First-principles data

defect antifluorite Li6CoO4
functional: SCAN
directional harmonic mean hole mass ⟨1/m_h*⟩⁻¹: 3.734 m₀
maximum site-projected spin moment: 2.584 μB

calcite-type AlBO3 (space group No. 167)
functional: PBE
atomic volume: 8 Å3/atom
expt.: volume = 7.91 Å³/atom (diffraction)

CsCl-type RuSi (space group No. 221), on the lattice of RuAl
functional: BLYP
average band velocity magnitude at E_F: 8.545 10⁵ m/s
elastic stiffness constant C11: 337.6 GPa

Ni2PbSnO7 (space group Ima2)
functional: PBE+U
cell parameter a: 10.26 Å
lattice parameter b: 7.580 Å
unit cell dimension c: 6.566 Å

As4S3Se3 (space group No. 8), -1.5% biaxial strain in the (100) plane
functional: MACE-MPA-0+D3(BJ) (machine-learned potential)
atomic volume: 23 Å3/atom

VReS4, ultrathin sheet
functional: r²SCAN
computed band gap: 1.2 eV

Cd2SSe (space group No. 8), Cm order with 44% unlike pairs
functional: HSE06@PBE
remark: doubtful: the k-mesh, or the interpolation on it, may be too coarse
computed band gap: 1.6 eV

cubic SrZrO3 (space group Pm-3m), +3% biaxial strain in the (111) plane
functional: PBE
computed lowest direct band-gap energy E_dir: 3.233 eV

AgCuAl3 (space group No. 156)
functional: EAM (force field)
lowest Γ-point phonon frequency excluding acoustic modes (imaginary reported as negative): 83.93 cm-1

Rb3Mg2NiF9 (space group No. 194)
functional: r²SCAN
magnetic moment: 0.1 μ_B/atom

HgPbSSe (space group No. 156)
functional: PBE
remark: without LO-TO splitting
ω_max(Γ): 231 cm-1

CsLiSO (space group No. 156), on the lattice of RbLiSO
functional: HSE06@PBE
computed lowest direct band-gap energy E_dir: 2.284 eV

Cd2Zn5O7 (space group R3m)
functional: MACE-MPA-0 (machine-learned potential)
enthalpy of formation: -1.4 eV/atom

GaB3SbAs3 (space group No. 46), Cm order with 42% unlike pairs
functional: PBEsol
atomic volume: 17 Å3/atom

Cu2SiO4 (space group No. 141), +0.75% uniaxial strain along [001]
functional: PBEsol
remark: doubtful
electronic density of states near the Fermi level (within about 0.4 eV): 0.274 states/eV per atom
uniaxial tensile stress (negative in compression): -0.009 GPa

OsNi2GaO6 (space group P21/c)
functional: PBE+U
atomic volume: 10 Å3/atom

In2GaAlO6 (space group R3), at 7.5 GPa
functional: r²SCAN
computed band gap: 3.1 eV

cubic ZrO2 (space group Fm-3m)
functional: PBEsol
D_calc: 6.290 g/cm³
mean NN distance: 2.194 Å
cell parameter a: 5.067 Å
⟨d⟩ from the Zr site to its 8 NNs: 2.194 Å
expt.: density = 5.89 g/cm³ (cubic, single crystal), a = 5.09 Å (cubic fluorite, extrapolated to 0 K)

VNbMo2O10 (space group No. 99), +1.2% shear strain between [001] and [100]
functional: r²SCAN
electronic density of states near the Fermi level (within about 0.4 eV): 0.202 states/eV per atom
spin polarisation in the vicinity of the Fermi level: -27.66 %
maximum site-projected spin moment: 0.800 μB

HfTiS2Se2, ultrathin sheet, +1.6% biaxial strain in its plane
functional: r²SCAN
mean NN distance: 2.517 Å
vertical height h between the lowest and highest atoms: 3.066 Å
minimum first-shell distance around Ti: 2.460 Å
d_max from Ti to its first coordination shell: 2.587 Å

face-centered cubic Li
functional: r2SCAN+rVV10
atomic volume: 21 Å3/atom
expt.: volume = 21.35 Å³/atom (diffraction)

Ir4SiPd (space group P-6m2)
functional: PET-OMat-S (machine-learned potential)
elastic stiffness constant C44: 53.15 GPa
Poisson's ratio (Hill): 0.439

Mo4Se3Te5 (space group Pm), +3% uniaxial strain along [010]
functional: rVV10
remark: doubtful: the average over energy may be far from the value at the Fermi level itself, and can even change the other way
electronic density of states near the Fermi level (within about 0.4 eV): 0.377 states/eV per atom

GeWS2Te2 (space group No. 156)
functional: LDA
computed band gap: 0.0 eV

Sn3SiSe8 (space group No. 164)
functional: LAK
directional harmonic mean hole mass ⟨1/m_h*⟩⁻¹: 0.703 m₀

Zn3S2Te (space group No. 156)
functional: SevenNet-0 (machine-learned potential)
atomic volume: 23 Å3/atom

Mg4SSe2Te (space group No. 6)
functional: PBEsol
electron band mass: 0.20 m₀

HfGeSi4N8 (space group No. 82), +1% uniaxial strain along [001]
functional: PBEsol
computed band gap: 2.5 eV

Ca2FeNbO6 (space group No. 123)
functional: CHGNet 0.3.0 (machine-learned potential)
atomic volume: 13 Å3/atom

Mn3Cu3Sn2 (space group No. 187)
functional: r²SCAN
electronic DOS g(E_F): 0.641 states/eV per atom
spin polarisation in the vicinity of the Fermi level: -43.84 %
maximum site-projected spin moment: 3.665 μB

Heusler LiAg2Sn
functional: PBEsol
D_calc: 8.077 g/cm³
mean NN distance: 2.835 Å
cell parameter a: 6.548 Å
⟨d⟩ from the Sn site to its 8 NNs: 2.835 Å
expt.: a = 6.592 Å (X-ray diffraction)

Na5SrCaP3 (space group No. 119)
functional: PBE
D_calc: 2.144 g/cm³
mean NN distance: 3.030 Å
cell parameter a: 4.957 Å
unit cell dimension c: 21.16 Å
d_avg (Na site to first-shell neighbours): 3.261 Å